crystal & space group & case & functional & remark & volume [Å³/atom] & expt. \\
\hline
GeTiO3 & Amm2 & - & DFT (PBE) & - & 12.6 & - \\
alpha-NaAlO$_2$ & - & - & LDA+U & - & 9.2 & - \\
GeSi$_4$C$_5$ & I$\bar{4}$m2, #119 & - & PET-MAD-S 1.6 (machine-learned potential) & - & 10.7 & - \\
GeSi$_7$ & R3, #146 & +0.8% isotropic strain within the (0001) plane & GFN1-xTB (tight binding) & - & 20.7 & - \\
WMoO$_6$ & P4/n, #85 & +1% isotropic strain within the (001) plane & TPSS & doubtful & 14.4 & - \\
HgZnS$_2$ & P3m1, #156 & -1.2% isotropic strain within the (0001) plane & PBE+U & - & 23.1 & - \\
KCoNiIn$_9$ & P$\bar{6}$m2, #187 & -1.2% isotropic strain within the (10$\bar{1}$0) plane & DFT (PBE) & - & 24.3 & - \\
bcc Au & - & - & DFT (r2SCAN) & - & 17.9 & Au (Fm-3m): volume 16.96 Å³/atom (diffraction) \\
BaNi2PAs & I4mm & - & DFT (PBEsol) & - & 18.7 & - \\
YB$_3$O$_6$ & Ibam, #72 & -2.4% isotropic strain within the (100) plane & DFT (PBEsol) & - & 9.4 & - \\
ZrTa$_2$Nb$_3$N$_6$ & Cm, #8 & - & PET-MAD-S 1.6 (machine-learned potential) & - & 10.9 & - \\
HfSiO$_4$ & P$\bar{4}$m2, #115 & - & MACE-MPA-0 (machine-learned potential) & - & 10.7 & HfSiO4 (I41/amd): volume 10.73 Å³/atom (diffraction) \\
HfZrSe$_4$ & P$\bar{4}$m2, #115 & - & DFT (PBE) & - & 24.2 & - \\
Ge$_9$Sn$_2$Si & Cm, #8 & ε_[001] = -0.75%, uniaxial & SevenNet-l3i5 (machine-learned potential) & - & 25.1 & - \\
InAlN$_2$ & P3m1, #156 & +1.5% isotropic strain within the (0001) plane & SevenNet-0 (machine-learned potential) & - & 13.6 & - \\
TaWSi$_2$C$_4$ & P3m1, #156 & -1.6% isotropic strain within the (0001) plane & DFT (PBE) & - & 11.8 & - \\
CuAl & Pm-3m & - & DFT (PBEsol) & - & 12.9 & CuAl (C2/m): volume 14.03 Å³/atom (diffraction) \\
Ba$_4$InNbO$_8$ & C2/m, #12 & - & DFT (r2SCAN) & - & 16.6 & - \\
Hg$_2$ZnSTe$_2$ & Imm2, #44 & - & DFT (PBE) & - & 31.0 & - \\
InGa$_6$Sb$_7$ & R3m, #160 & ε_[11$\bar{2}$0] = +1%, uniaxial & DFT (r2SCAN) & - & 29.9 & - \\
WVGeSi$_3$ & Cm, #8 & - & PET-MAD-S 1.6 (machine-learned potential) & - & 13.3 & - \\
beta-GaAlO3 & C2/m & - & SevenNet-0+D3(BJ) (machine-learned potential) & - & 10.0 & - \\
Pb2SeTe & P21/m & - & r²SCAN+rVV10 & - & 31.6 & - \\
Cu & - & ε_[110] = +0.8%, uniaxial & GFN1-xTB (tight binding) & - & 14.0 & unstrained Cu (Fm-3m): volume 11.79 Å³/atom (293 K, diffraction) \\
Ge$_6$SeTe$_5$ & Cm, #8 & +2% isotropic strain within the (001) plane & SCAN & - & 26.8 & - \\
rutile NbO2 & P42/mnm & at 2 GPa & revPBE & - & 12.0 & NbO2 (I41/a) at ambient pressure: volume 11.59 Å³/atom (diffraction) \\
RuNiCu & P3m1, #156 & - & DFT (PBE) & - & 12.4 & - \\
thiospinel FeCr$_2$S$_4$ & - & -1.5% isotropic strain within the (001) plane & PET-OMat-S (machine-learned potential) & not the ground state & 17.4 & unstrained FeCr2S4 (Fd-3m): volume 17.85 Å³/atom (diffraction) \\
B1 ZrC & - & - & DFT (PBEsol) & - & 12.7 & volume 12.98 Å³/atom (298 K, diffraction) \\
Al$_2$B$_2$N$_3$As & Amm2, #38 & - & DFT (PBE) & - & 12.6 & - \\
HfTiO$_4$ & C2/m, #12 & ε_[010] = -3%, uniaxial & DFT (PBEsol) & - & 12.6 & - \\
HfWO$_5$ & Pmma, #51 & - & DFT (PBEsol) & - & 12.5 & - \\